First-principles data

According to r2SCANh, monoclinic thallium gallium diselenide (C2/c) has a heat of formation of -0.72 eV per atom.
At the BLYP level, L12 SnPd<sub>3</sub> (Pm-3m) shows a heat of formation of -0.37 eV per atom.
As measured, UO2 (Fm-3m) has a formation enthalpy of -1084 kJ/mol (CaF2 type, 298 K). At the PBEsol level, UO<sub>2</sub> (uranium dioxide) (Fm-3m) shows a heat of formation of -3.26 eV per atom.
According to r2SCAN, corrected for spin-orbit coupling, IrSn2 (Fm-3m) has a heat of formation of -0.28 eV per atom.
In the lab, CuP2 (P21/c) shows a formation enthalpy of -29 kcal/mol (298 K). According to HSEsol, CuP<sub>2</sub> (copper diphosphide) (P2<sub>1</sub>/c) has a heat of formation of -0.21 eV per atom.
According to LDA, Eu1 P2 Zn2 (P-3m1, trigonal) has a heat of formation of -0.78 eV per atom.
Experiment gives YAlO3 (Pnma) a formation enthalpy of -1813.4 kJ/mol (perovskite, 298 K). At the revPBE+D3 level, YAlO3 (Pnma) shows a heat of formation of -3.34 eV per atom.
At the LDA level, AuYGe (P6<sub>3</sub>mc) shows a heat of formation of -0.94 eV per atom.
At the optB86b-vdW level, Pb<sub>4</sub>B<sub>2</sub>O<sub>10</sub>S (P2<sub>1</sub>/c) shows a heat of formation of -1.76 eV per atom.
At the vdW-DF3-opt2 level, Ga<sub>5</sub>Ba<sub>4</sub>LiSe<sub>12</sub> (P-42<sub>1</sub>c) shows a heat of formation of -1.24 eV per atom.
At the r2SCAN0 level, B2 CdTm shows a heat of formation of -0.38 eV per atom.
As measured, La3Se4 (I-43d) has a formation enthalpy of -1340 kJ/mol, or -1.984 eV/atom (298 K). At the optB88-vdW level, La<sub>3</sub>Se<sub>4</sub> (I-43d) shows a heat of formation of -2.11 eV per atom.
At the r²SCAN level, PbLi<sub>2</sub>GeS<sub>4</sub> (I-42m) shows a heat of formation of -0.95 eV per atom.
According to r²SCAN, Nb3Br8 (R-3m) has a heat of formation of -1.13 eV per atom.
In experiments on ZnSnAs2 (I-42d), the formation enthalpy is -58.6 kJ/mol. According to AM05, chalcopyrite zinc tin arsenide (I-42d) has a heat of formation of -0.16 eV per atom.
Experimentally, Pd3Hf (P63/mmc) has a formation enthalpy of -354 kJ/mol (powder, direct synthesis calorimetry). At the r²SCAN level, Ni3Ti-type Pd<sub>3</sub>Hf shows a heat of formation of -0.89 eV per atom.
In the lab, MnB (Pnma) shows a formation enthalpy of -75.3 kJ/mol, or -0.39 eV/atom (orthorhombic, 298.15 K). At the rev-vdW-DF2 level, FeB-type manganese monoboride shows a heat of formation of -0.50 eV per atom.
As measured, CaTe (Fm-3m) has a formation enthalpy of -263.6 kJ/mol (B1, 298.15 K). According to MS2, rock-salt calcium telluride (Fm-3m) has a heat of formation of -1.74 eV per atom.
According to optB86b-vdW, half-Heusler BiPdLa has a heat of formation of -0.98 eV per atom.
In the lab, HfO2 (P21/c) shows a formation enthalpy of -1113 kJ/mol (monoclinic, 298 K). At the PET-OMATPES (a learned potential that was trained on r2SCAN), at its own relaxed structure and not DFT's level, m-hafnium oxide shows a heat of formation of -3.87 eV per atom.
In experiments on BeI2 (phase not stated), the formation enthalpy is -192.5 kJ/mol (298.15 K). According to r²SCAN, β-beryllium iodide has a heat of formation of -0.67 eV per atom.
According to r²SCAN, BeTe (F-43m) has a heat of formation of -0.47 eV per atom.
Experiment gives Sr2TiO4 (I4/mmm) a formation enthalpy of -2287.8 kJ/mol (tetragonal, 298 K). According to r2SCANh, Ruddlesden-Popper strontium orthotitanate has a heat of formation of -3.36 eV per atom.
At the rVV10 level, LuCd<sub>4</sub>O<sub>10</sub>B<sub>3</sub> (Cm) shows a heat of formation of -2.17 eV per atom.